Calculated properties

DFT (LDA) run on Y3Sc3SiSe3S2 (P1) (remark: doubtful: it includes the strain energy of another functional's geometry) finished: formation energy per atom = -1.86 eV/atom
DFT-r2SCAN run on Rb2P2MnS6 (P2_1/c, no. 14) finished: formation energy per atom = -0.97 eV/atom
LAK run on RbPt2S3 (R-3m, no. 166) (remark: doubtful: it includes the strain energy of another functional's geometry) finished: formation energy per atom = -0.90 eV/atom
DFT-HSE06 run on Y2PtAl (P4/mmm, no. 123) (remark: doubtful: it includes the strain energy of another functional's geometry) finished: formation energy per atom = -0.92 eV/atom
DFT-PBEsol run on Mn2Ni4Zn3 (C2/m) finished: formation energy per atom = -0.14 eV/atom
DFT-PBEsol run on Ti5NbC2 (Pm, no. 6) finished: formation energy per atom = -0.43 eV/atom
SCAN+rVV10 run on IrIn3 (Pnma, no. 62) (remark: doubtful: it includes the strain energy of another functional's geometry) finished: formation energy per atom = -0.26 eV/atom
DFT-HSE06 run on ScZrSe3 (P-6c2) finished: formation energy per atom = -1.70 eV/atom
DFT-PBEsol run on Cu2Al2STe3 (C2) finished: formation energy per atom = -0.40 eV/atom
PET-OMat-S+D3(BJ) (machine-learned potential) run on W5S7Se3 (Cm) finished: formation energy per atom = -0.83 eV/atom
BEEF-vdW run on Pt5PdTe6S6 (Cm, no. 8) (remark: doubtful: it includes the strain energy of another functional's geometry) finished: formation energy per atom = -0.26 eV/atom
AM05 run on chalcopyrite CuInS2 finished: formation energy per atom = -0.50 eV/atom [experiment: formation enthalpy -221.7 kJ/mol]
DFT-r2SCAN run on MnSn4Te5 (I4, no. 79) (remark: not the ground state) finished: formation energy per atom = -0.30 eV/atom
r²SCAN+D3(BJ) run on Mg3ZnAl (C2/m, no. 12) finished: formation energy per atom = 0.03 eV/atom
OFR2 run on RuSb (Pnma, no. 62) (remark: doubtful: it includes the strain energy of another functional's geometry) finished: formation energy per atom = -0.12 eV/atom
MACE-MPA-0 (machine-learned potential) run on CrB2 (R-3m) finished: formation energy per atom = -0.40 eV/atom [experiment: CrB2 (C32, hexagonal, P6/mmm): formation enthalpy -31 kcal/mol]